Simulation summary

r2SCAN run on CaPt5As [P4/mmm] finished: volume = 17 Å³ per atom
r²SCAN+rVV10 run on Sb3Te [Cmcm], (112)-oriented surface finished: work function = 4.4 eV
r2SCAN run on Zr5Al3C [P63/mcm], N in an interstitial position finished: binding energy of one added N atom = 2.24 eV, volume that one added N atom takes up = 1.7 Å³, change of the cell's net moment with one N atom added = 0.00 μB
PBEsol run on MnNi7 [Fm-3m] finished: bulk modulus = 219 GPa
r²SCAN+rVV10 run on KLiTe [P4/nmm] finished: volume = 29 Å³ per atom; vs expt.: volume 30.12 Å³/atom (diffraction)
r2SCAN run on Y3Rh7Ge4 [C2/m] finished: shear modulus = 68 GPa, Young's modulus = 179 GPa
RPBE run on Hf2ZnN [P63/mmc], (0001)-oriented surface finished: adsorption energy of whole CO in RPBE = -2.17 eV
HSE06 run on lithium zinc thiophosphate (LiZnPS4) [I-4] finished: calculated least direct gap = 4.31 eV